First-principles data

- rhombohedral MnWF6 [R-3]: HSE12s max. atomic spin moment ms 4.508 Bohr magnetons
- monoclinic ordered In0.25Ga0.75As0.25Sb0.75 [Pm]: DFT (PBEsol) bulk modulus B 51 GPa
- Sr2Ni2Ru2Si3Ge [C2]: DFT (r2SCAN) shortest Ru nearest-neighbour distance 2.326 Å, longest Ru bond length in the first coordination shell 2.417 Å
- Cs2ThBr6 [P-3m1]: r2SCAN+D4 volume per atom 38.7 Å³ per atom
- Ag4Au2TaNbS8 [P-4m2]: DFT (r2SCAN) volume per atom 27.3 Å³ per atom
- cubic MgHfPtZn [F-43m], -1.5% (001) biaxial strain: TM calculated Eg 0.00 eV
- orthorhombic ordered YSc0.5In0.5N2 [Cmmm]: DFT (PBEsol) electron effective mass m* 0.25 m0
- monoclinic Sr2InTaO6 [C2/m]: MACE-MPA-0 (machine-learned potential) volume per atom 13.9 Å³ per atom [measured: volume 13.61 Å³/atom (diffraction)]